DFT results

SnSb2Te4 (R3m) was studied in Boltzmann equation in r²SCAN+rVV10, where its off-diagonal share of the lattice thermal conductivity at 300 K from r2SCAN Boltzmann transport equals 11.89 % and its average frequency-normalised phonon linewidth at 300 K (Boltzmann transport, r2SCAN) equals 2.73 %.
monoclinic Pt13V8O42 (C2/m) (temperature: 300, grain: 50) was studied in Boltzmann equation in r²SCAN+U, where its mean phonon Γ/ω at 300 K (r2SCAN+U BTE) equals 1.04 %.
Within HSE06, on the structure from r²SCAN+U, of the electrons alone, at long wavelengths, CaCoTi2O6 (R3) is found to have a birefringence of 0.181 and a refractive index of 2.148.
Within r²SCAN, at 300 K with vibrations, orthorhombic Cu3Si (Pmmn) is found to have a r2SCAN volume at 300 K including vibrational effects of 11.84 Å3/atom.
monoclinic ordered Hg0.5Cd1.5InAsS2 (Pm) was studied in HSE06, where its formation energy from the elements equals -0.5 eV/atom.
a rhombohedral AgGa3(10-14) slab (R-3m) was studied in r2SCAN, where its surface energy per unit area equals 0.5 J m⁻².
Tl2Si2O5 (Fm-3m) was studied in r2SCAN, where its formation energy from the elements equals -2.3 eV/atom.
rhombohedral AlSiTe (R-3m) was studied in HSE06, where its smallest vertical energy difference, up to 5 eV, between the electron band and the next band near the conduction band edge in HSE06 equals 0.10 eV and its limited electron density-of-states effective mass (HSE06) equals 2.07 m0.
GaP (P63mc) was studied in r2SCAN, where its calculated E_gap equals 1.8 eV. Experimentally, GaP (F-43m) has a band gap of 2.24 eV (300 K).
Within r²SCAN with spin-orbit coupling, monoclinic FeSi3 (P21/m) is found to have an E_inv (r2SCAN, negative for inverted bands) of -0.34 eV.
Within r²SCAN+U, with HSE06's ε∞, triclinic Cr2Ti3GeO11 (P-1) is found to have a static dielectric constant ε0 of 26.
Within r2SCAN, Sc4AsS3 (I4/mmm) is found to have a r2SCAN plasma frequency of 5.44 eV, a r2SCAN resistivity of a square wire of width 8 nm at 300 K of 35.7 μΩ-cm, a ρph(77 K) from Ziman's formula with r2SCAN of 3.71 μΩ-cm, a r2SCAN Drude scattering time τ at 300 K of 6.1 fs, a r2SCAN relative temperature coefficient of the electron-phonon resistivity, d(ln ρ)/dT, at 300 K of 0.370 % per K and a ratio of the largest to the smallest principal resistivity calculated with r2SCAN of 1.06.
Within r²SCAN+rVV10, a tetragonal In2BrCl2(110) slab (P4/mmm) (remark: perhaps lowered by a distortion) is found to have a surface energy per unit area of 0.1 J m⁻².
Within Boltzmann equation in r²SCAN, with Mg's mass set to 6, MgNi3O7 (P-1) (temperature: 300, mass of: Mg, mass: 6.0) is found to have an average lattice thermal conductivity at 300 K (BTE, r2SCAN) with the atomic mass of one element changed of 42.49 W/m-K, a lattice thermal conductivity along the most conductive direction at 300 K (BTE, r2SCAN, atomic mass of one element changed) of 64.98 W/m-K, a lowest directional κL at 300 K (r2SCAN, phonon BTE, mass of one element altered) of 4.24 W/m-K, a κ_lat anisotropy ratio (max/min) at 300 K from the r2SCAN phonon BTE with mass substitution on a single element of 15.32, a r2SCAN BTE isotope-pure κph at T = 300 K, averaged over directions, with one element assigned a different mass of 44.41 W/m-K and a mean phonon Γ/ω at 300 K (r2SCAN BTE, atomic mass of one species altered) of 0.68 %.
orthorhombic NaCaPO4 (Cmcm) was studied in r²SCAN+U, where its formation energy from the elements equals -2.9 eV/atom. As measured, NaCaPO4 (beta, orthorhombic low-temperature phase, Pna21) has a formation enthalpy of -2018 kJ/mol (powder, 298.15 K, acid-solution calorimetry in 5 N HCl).
trigonal Bi2Ti2O7 (P32) was studied in r2SCAN, where its net magnetization equals 0.0 μB/atom.